With r²SCAN+U, we obtain for MnAs2O4 in P42/mbc a max. atomic moment of 4.17 μB, a magnetic polarization J of 0.00 T and a FM stabilisation energy against the most favourable competing order of -52 meV per magnetic atom.

Calculations on Fe4AlSi3 in R3 with r2SCAN yield a max. atomic moment of 1.57 μB, a magnetic polarization J of 0.70 T, a magnitude of the spin polarisation P at the Fermi energy of 69 % and a FM stabilisation energy against the most favourable competing order of 30 meV per magnetic atom.

Calculations on Mn2Pd3 in I4/mmm with r2SCAN yield a max. atomic moment of 4.09 μB, a magnetic polarization J of 0.00 T, a magnitude of the spin polarisation P at the Fermi energy of 0.00 % and a FM stabilisation energy against the most favourable competing order of -149 meV per magnetic atom. Measurements on Mn0.80Pd1.20 (alloy, CuAuI type, P4/mmm) find an ordered moment of 4.2 μB (for Mn, 298 K, neutron diffraction).

With r²SCAN+rVV10, we obtain for BaLa4Cu4FeO13 in P4/m a max. atomic moment of 3.65 μB, a magnetic polarization J of 0.00 T, a magnitude of the spin polarisation P at the Fermi energy of 0.00 % and a FM stabilisation energy against the most favourable competing order of -101 meV per magnetic atom.

With HSE06, we obtain for ferberite (iron(II) tungstate) a max. atomic moment of 3.47 μB, a magnetic polarization J of 0.00 T and a FM stabilisation energy against the most favourable competing order of -5 meV per magnetic atom. As measured, it has an ordered moment of 4.75 μB (for Fe, 30 K, neutron powder diffraction).

With r²SCAN+U, we obtain for HfV2O6 in C2/m a max. atomic moment of 0.73 μB, a magnetic polarization J of 0.00 T and a FM stabilisation energy against the most favourable competing order of -1 meV per magnetic atom.

Calculations on K3FeO3 in C2/m with r²SCANh yield a max. atomic moment of 3.63 μB, a magnetic polarization J of 0.00 T and a FM stabilisation energy against the most favourable competing order of -59 meV per magnetic atom.

With r2SCAN, we obtain for Cr3GeN in P-421m a max. atomic moment of 2.51 μB, a magnetic polarization J of 0.00 T and a magnitude of the spin polarisation P at the Fermi energy of 0.00 %.

With r2SCAN, we obtain for TaMnAl in Cmcm a max. atomic moment of 2.91 μB, a magnetic polarization J of 0.00 T, a magnitude of the spin polarisation P at the Fermi energy of 0.00 % and a FM stabilisation energy against the most favourable competing order of -145 meV per magnetic atom.

With r2SCAN, we obtain for WMn in Pm-3m a max. atomic moment of 2.24 μB, a magnetic polarization J of 0.57 T, a magnitude of the spin polarisation P at the Fermi energy of 62 % and a FM stabilisation energy against the most favourable competing order of 39 meV per magnetic atom.

With r2SCAN, we obtain for cubic perovskite SrFeO3 in Pm-3m a max. atomic moment of 3.21 μB, a magnetic polarization J of 0.82 T, a magnitude of the spin polarisation P at the Fermi energy of 13 % and a FM stabilisation energy against the most favourable competing order of 7 meV per magnetic atom. Experiment gives it an ordered moment of 2.96 μB (cubic perovskite, single crystal, for Fe, 2 K, single-crystal neutron diffraction) and a saturation moment per atom of 0.7 μB (in a saturating field, 4 K, pulsed-field magnetization along [111]).

With r2SCAN, we obtain for Sc5Te3 in P63/mcm a max. atomic moment of 0.20 μB, a magnetic polarization J of 0.00 T, a magnitude of the spin polarisation P at the Fermi energy of 0.00 % and a FM stabilisation energy against the most favourable competing order of -7 meV per magnetic atom.